Simulation summary

| crystal | space group | method | remark | formation energy [eV per atom] | observed |
|---|---|---|---|---|---|
| Cu₂NaAsTe₄ | I4̄2m, #121 | PBEsol+D3 | doubtful: it includes the strain energy of another functional's geometry | -0.1 | - |
| LaTaO4 | C2/c | HSE | doubtful: it includes the strain energy of another functional's geometry | -3.4 | - |
| Sc₂LaBr₃At₆ | Cm, #8 | r²SCAN | doubtful: it includes the strain energy of another functional's geometry | -1.6 | - |
| In3GaP4 | Pmm2 | PET-MAD-S 1.6 (machine-learned potential) | - | -0.4 | - |
| Sn2Ge9Si | P3m1 | GGA-PBEsol | - | 0.0 | - |
| Ni₅Zr | Cmmm, #65 | r²SCAN+rVV10 | - | -0.2 | Ni5Zr (F-43m): formation enthalpy -209.9 kJ/mol, or -0.3625 eV/atom (powder, calorimetry) |
| HfTi2In | Pmmm | GGA-PBEsol | - | -0.1 | - |
| AlCuAu₄ | Cmmm, #65 | r²SCAN | - | -0.2 | - |
| AlRuTa | Imma, #74 | r²SCAN+rVV10 | - | -0.4 | - |
| Li3CuCl4 | I-42m | AM05 | doubtful: it includes the strain energy of another functional's geometry | -1.4 | - |
| Ga₃ZnHf₂ | R3̄m, #166 | vdW-DF2 | - | -0.1 | - |
| BaGe2 | R-3m | GGA-PBEsol | - | -0.4 | - |